DFT results

Task: estimate the r²SCAN result for a (001)-oriented surface of BiCu2Y5 (I4/mcm).
Answer: E_surf 0.88 J m-2

Task: estimate the HSE result for B4 MgSe.
Answer: theoretical minimum direct band gap 3.68 eV
As measured, MgSe (zincblende, F-43m) has a band gap of 4.0 eV.

Q: What does r²SCAN give for SrSn3 (R-3m)?
A: The theoretical density is 6.21 g/cm^3, the formation energy with respect to competing phases is 63 meV/atom, the atomization energy per atom is 3.28 eV per atom and the electronic density of states at the Fermi level N(EF) is 0.41 per eV per atom.

Q: What does PBEsol, with HSE06's band energies give for uzonite (As4S5)?
A: The acoustic-phonon contribution to the hole resistivity, to the nearest 5% is 20 %, the momentum relaxation time τm for holes is 7 fs, the μh (best axis, full matrix elements) is 10 cm²/(V s), the p-type Seebeck coefficient magnitude predicted by that model for 10¹⁸ carriers/cm³ is 580 uV/K, the HSE06 valence-band density-of-states mass is 3.16 m_0 and the μ(m*_DOS/m0)^(3/2) for holes is 37 cm²/(V s).

Q: What does r²SCAN give for ε-FeSi-type NiSi?
A: The ρ(300 K) for 8 nm × 8 nm wire (r2SCAN, SOC-corrected where applicable) is 60.9 uOhm cm, the Drude relaxation time at 300 K is 16.5 fs, the phonon contribution to the resistivity at 77 K from Ziman's formula with the r2SCAN functional and any spin-orbit coupling (SOC) correction is 5.26 uOhm cm, the intraband plasma energy at the r2SCAN level is 2.89 eV, the temperature coefficient of the phonon-limited resistivity at 300 K (r2SCAN, with any spin-orbit correction) is 0.372 % per K and the resistivity anisotropy ρ_max/ρ_min (r2SCAN, with any spin-orbit correction) is 1.00.
Measurements on NiSi (Pnma) find a plasma energy of 3.8 eV (Drude fit to optical constants).

Q: What does r²SCAN give for geikielite (TiMgO3) (R-3)?
A: The lattice thermal conductivity along the most conductive direction at 300 K (BTE, r2SCAN) is 12.30 W/m·K and the r2SCAN gain in phonon thermal conductivity at 300 K with all elements monoisotopic is 1.13 %.

Task: estimate the HSE result for TiCu4S4 (I-42m).
Answer: mean atomic volume 17.7 Å³/atom

Q: What does HSE give for Bi2S3 (R-3m)?
A: The theoretical minimum direct band gap is 1.34 eV.
In the lab, Bi2S3 (Pnma) shows a smallest direct gap of 1.7 eV (electrodeposited film).

Q: What does HSEsol give for CsSmCdTe3 (Cmcm)?
A: The mean atomic volume is 37.5 Å³/atom.
Experiment gives CsSmCdTe3 (Cmcm) a volume of 37.87 Å³/atom (293 K, diffraction).

Task: estimate the r²SCAN result for Zr5C4N (R-3m).
Answer: magnetic moment 0.00 μ_B/atom

Q: What does DD-RSH-CAM with spin-orbit coupling give for Zn2CdCaS4 (I-42m)?
A: The theoretical lowest direct band-to-band transition energy minus band gap in DD-RSH-CAM is 0.00 eV.

Q: What does r²SCAN+rVV10 give for CdCu2GeTeSe3 (Cm)?
A: The lattice thermal conductivity κa at 300 K from r2SCAN BTE calculations is 3.87 W/m·K, the component of the lattice thermal conductivity tensor along b at 300 K (DFT-r2SCAN, BTE) is 4.03 W/m·K, the lattice thermal conductivity along the c axis at 300 K (BTE, r2SCAN) is 3.55 W/m·K, the phonon mean free path at 50% cumulative lattice thermal conductivity at 300 K (BTE, r2SCAN) is 122.3 nm, the isotropic average of the lattice thermal conductivity tensor at 300 K without isotopic disorder (phonon Boltzmann equation, r2SCAN meta-GGA) is 3.77 W/m·K and the four-phonon contribution to the total scattering rate of heat-carrying phonons at 300 K (dispersion-corrected r2SCAN) is 15.2 %.

Task: estimate the r²SCAN result for CuNa2P (Cmcm).
Answer: mean atomic volume 19.3 Å³/atom
When it is measured, the volume is 20.05 Å³/atom (diffraction).

Task: estimate the HSE06 with spin-orbit coupling where it matters, averaged at 300 K result for GaIn3P4 (P-43m).
Answer: direction-averaged hole mass from HSE06 0.58 m_0

Task: estimate the r²SCAN result for Sn3Se3S (P2_1/m).
Answer: theoretical density 4.86 g/cm^3, formation energy with respect to competing phases 46 meV/atom and atomization energy per atom 3.30 eV per atom

Task: estimate the r²SCAN+U result for V2Cu2BaO8 (I-42d).
Answer: compression modulus 67 GPa